Formula; Symmetry; Case; Method; Remark; Magnetization M [Bohr magnetons per atom]; observed
face-centered cubic cobalt metal; -; uniaxially strained by +1.5% along [111]; GGA-PBE; -; 1.67; unstrained Co (close-packed cubic, Fm-3m): saturation moment per atom 1.7 μB
Pb2CoV2O8; P21/m; -; PBE+U; -; 0.00; -
MnFeNi2; No. 119; +2.4% (001) biaxial strain; GGA-PBE; not the ground state; 1.78; -
Ru6GaSn; No. 187; -; GGA-PBEsol; -; 0.19; -
MoFe2Al; No. 139; -4.5% (001) biaxial strain; GGA-PBE; -; 0.00; -
Fe3PtNi8; No. 12; -; WC; -; 1.18; -
FeCoPtNi; No. 47; pressurized to 4.5 GPa; WC; -; 1.37; Fe0.25Co0.25Ni0.25Pt0.25 (alloy, Fm-3m) at ambient pressure: saturation moment per atom 1.456 μB (50 K, isothermal magnetization curve)
La2FeAlO6; No. 12; -; optB88-vdW; -; 0.50; -
Mg2CrPO6; Cmcm; -; PBE+U; -; 0.00; -
half-Heusler NdPdBi; -; -; GGA-PBE; not the ground state; 1.07; -
NdC3O6H3; R3m; -; HSE06 hybrid DFT; -; 0.23; -
MnFeB8; No. 10; under +2.25% shear between [100] and [010]; rev-vdW-DF2; -; 0.05; -
MgCoGeO4; No. 74; under biaxial strain of +1% in the (010) plane, other dimensions fixed; DFT-LDA; -; 0.00; -
Li2NiCo3O8; No. 160; pressurized to 3 GPa; GGA-PBE; -; 0.06; -
titanium(II) bromide (TiBr2); No. 225; -; DFT-LDA; -; 0.67; -
Cs3CuCoO4; No. 63; -; PBE+U; -; 0.33; -
TiNiAl2; No. 225; -; GGA-PBE; -; 0.24; -
GeCrTe3; -; sheet; GGA-PBE; -; 0.60; -
WReS4; No. 187; pressurized to 1 GPa; HSE06 hybrid DFT; -; 0.17; -
Cs2MnF6; Fm-3m; -; HSE06 hybrid DFT; -; 0.33; -
RuCoSnAl; No. 99; +2% (001) biaxial strain; GGA-PBEsol; -; 0.09; -
copper iron tin selenide (Cu2FeSnSe4); No. 121; under biaxial strain of +1.5% in the (001) plane, other dimensions fixed; DFT-LDA; -; 0.00; -
Co2FeZn; No. 123; -; GGA-PBEsol; -; 1.20; -
Co4Al3Fe; No. 123; +2% (100) biaxial strain; DFT-LDA; -; 0.66; -